{"formula": "TiNbCr2C2", "sg": "P4mm", "xc": "PBE", "remark": "doubtful: it includes the strain energy of another functional's geometry", "E_form [eV/atom]": -0.51}
{"formula": "Cu3TaAs2I2", "sg": "Cmm2, no. 35", "case": "(010) biaxial strain, ε = +1.5%", "xc": "PBE", "calculated lowest direct band-gap energy E_dir [eV]": 0.856}
{"formula": "SrPbNb2O6", "sg": "P4/mmm, no. 123", "case": "-1% axial strain in the [001] direction", "xc": "PBE", "length of lattice vector a [Å]": 4.077, "unit-cell parameter c [Å]": 8.085, "crystal density [g/cm³]": 7.125, "average nearest-neighbor distance [Å]": 2.192, "shortest O nearest-neighbour distance [Å]": 2.003, "maximum first-shell bond length around oxygen [Å]": 2.040}
{"formula": "ordered In0.5Ga0.5Te", "sg": "I4/mcm, no. 140", "case": "+2.4% axial strain in the [001] direction", "xc": "PBE", "E(ε) − E(0) [meV atom⁻¹]": 2.696, "uniaxial stress (tension positive) [GPa]": 1.227}
{"formula": "ordered Ga0.5In0.5P", "sg": "P3m1, no. 156", "xc": "LDA", "volume [Å³ per atom]": 22.1}
{"formula": "GeHf2O6", "sg": "C222, no. 21", "xc": "PBEsol", "remark": "without LO-TO splitting", "maximum zone-center phonon frequency (no LO-TO splitting) [cm-1]": 978}
{"formula": "MgCdZnO3", "sg": "P21, no. 4", "case": "(001) biaxial strain, ε = +3%", "xc": "r²SCAN", "length of lattice vector a [Å]": 3.465, "unit-cell edge length b [Å]": 4.859, "unit-cell parameter c [Å]": 9.432, "crystal density [g/cm³]": 5.320, "average nearest-neighbor distance [Å]": 2.024, "shortest Mg nearest-neighbour distance [Å]": 1.985}
{"formula": "GeO2 (germania)", "sg": "C2221, no. 20", "measured": "GeO2 (P42/mnm): electronic permittivity = 4.4 (along c); GeO2 (amorphous): refractive index = 1.607 (at 589 nm)", "xc": "PBEsol", "minimum optical phonon frequency ω_min at the Γ point (imaginary modes negative) [cm-1]": -67.26, "mean high-frequency relative permittivity": 2.770, "zero-frequency electronic refractive index (directional average)": 1.664}
{"formula": "HfNbIr2O8", "sg": "C2/m, no. 12", "xc": "LDA", "remark": "doubtful: it includes the strain energy of another functional's geometry", "E_form [eV/atom]": -2.24}
{"formula": "OsRuB4", "sg": "Pmm2, no. 25", "case": "(001) biaxial strain, ε = +1%", "xc": "PBEsol", "calculated Eg [eV]": 0.00}
{"formula": "YbNiSb", "sg": "F-43m, no. 216", "xc": "PBEsol", "E_form [eV/atom]": -0.68}
{"formula": "ScIn3B3", "sg": "R3m, no. 160", "xc": "PET-OMat-S (machine-learned potential)", "elastic stiffness coefficient c44 [GPa]": 30.33}
{"formula": "CuBiSCl2", "sg": "Cmcm", "case": "-1% uniaxial strain along [010]", "measured": "unstrained CuBiSCl2 (Cmcm): volume = 21.81 Å³/atom (diffraction)", "xc": "PBEsol", "remark": "doubtful: it relaxed to a cell whose proportions differ from the given one's by over 8%", "volume [Å³ per atom]": 20.9}
{"formula": "ordered SnS0.25Se0.5Te0.25", "sg": "Pmmm, no. 47", "case": "shear strain of +2.25% between the [001] and [010] directions", "xc": "r²SCAN", "average nearest-neighbor distance [Å]": 2.960, "shortest S nearest-neighbour distance [Å]": 2.892, "maximum first-shell bond length around sulfur [Å]": 3.048}
{"formula": "PbZn5SeTe5", "sg": "P3m1", "xc": "HSE06@PBE", "remark": "doubtful: the step to a band edge, which was taken from another method's bands, may not hold here", "calculated Eg [eV]": 0.91}
{"formula": "Li2MnMo3O8", "sg": "P63mc", "xc": "AM05", "largest local magnetic moment (spin contribution) [μ_B]": 3.917}
{"formula": "Ta3VO10", "sg": "Pm", "case": "-0.8% biaxial strain in the (001) plane", "xc": "r²SCAN", "directional harmonic mean hole mass ⟨1/mh*⟩⁻¹ [m₀]": 2.325, "E(ε) − E(0) [meV atom⁻¹]": 1.682, "half-trace of the in-plane stress tensor (compression negative) [GPa]": -2.178}
{"formula": "CrZrN2", "sg": "P4/mmm, no. 123", "xc": "PBE", "volume [Å³ per atom]": 10.9}
{"formula": "InAlBN3", "sg": "Cmcm", "xc": "r2SCAN+rVV10", "calculated Eg [eV]": 1.54}
{"formula": "Co3Ni2Si10", "sg": "C2/m, no. 12", "case": "+2% axial strain in the [010] direction", "xc": "PBE", "calculated Eg [eV]": 0.00}
{"formula": "ordered MoS1.25Se0.75", "sg": "Pm, no. 6", "case": "ordered Pm structure with 25% unlike-atom pairs", "xc": "GW (G0W0 from PBEsol)", "calculated lowest direct band-gap energy E_dir [eV]": 1.516}
{"formula": "Nb5Si3", "sg": "I4/mcm", "xc": "PBEsol", "DOS near EF (about ±0.4 eV) [states/eV per atom]": 0.421}
{"formula": "SiSSe", "sg": "P3m1, no. 156", "case": "in the unit cell of GeSSe", "xc": "r2SCAN+rVV10", "conduction-band effective mass [m₀]": 0.37}
{"formula": "CeAgCuGe2", "sg": "I-4m2, no. 119", "case": "ε_biax = +1% in the (001) plane, all other strains zero", "xc": "PBE", "average nearest-neighbor distance [Å]": 2.681, "shortest Ge nearest-neighbour distance [Å]": 2.485, "maximum first-shell bond length around germanium [Å]": 2.578}
{"formula": "ReMoO6", "sg": "P4mm, no. 99", "xc": "PET-OMAD-S (machine-learned potential)", "compression modulus [GPa]": 223}
{"formula": "MoB2 (molybdenum diboride)", "sg": "P63/mmc, no. 194", "xc": "PBEsol", "remark": "without LO-TO splitting", "maximum zone-center phonon frequency (no LO-TO splitting) [cm-1]": 925}
{"formula": "ordered HfSe1.4Te0.6", "sg": "P3m1, no. 156", "xc": "vdW-DF-cx", "DOS near EF (about ±0.4 eV) [states/eV per atom]": 0.176}
{"formula": "NiAs-type TiAs", "sg": "P63/mmc", "xc": "PBE", "remark": "without LO-TO splitting", "maximum zone-center phonon frequency (no LO-TO splitting) [cm-1]": 271}
{"formula": "Ti3NiSi4", "sg": "Pm, no. 6", "xc": "r²SCAN", "remark": "doubtful: it includes the strain energy of another functional's geometry", "E_form [eV/atom]": -0.54}
{"formula": "MoCo2Ni", "sg": "Pmm2, no. 25", "xc": "PBEsol", "remark": "doubtful: it includes the strain energy of another functional's geometry", "E_form [eV/atom]": 0.05}
{"formula": "ordered Mg0.2Cd0.6Zn0.2Te", "sg": "Cm, no. 8", "case": "(001) biaxial strain, ε = -2%", "xc": "PBEsol", "directional harmonic mean hole mass ⟨1/mh*⟩⁻¹ [m₀]": 0.213, "E(ε) − E(0) [meV atom⁻¹]": 4.741, "half-trace of the in-plane stress tensor (compression negative) [GPa]": -1.111}
{"formula": "Zn3SeTe2", "sg": "I-4m2, no. 119", "case": "-1.2% axial strain in the [001] direction", "xc": "PBEsol", "calculated Eg [eV]": 1.06}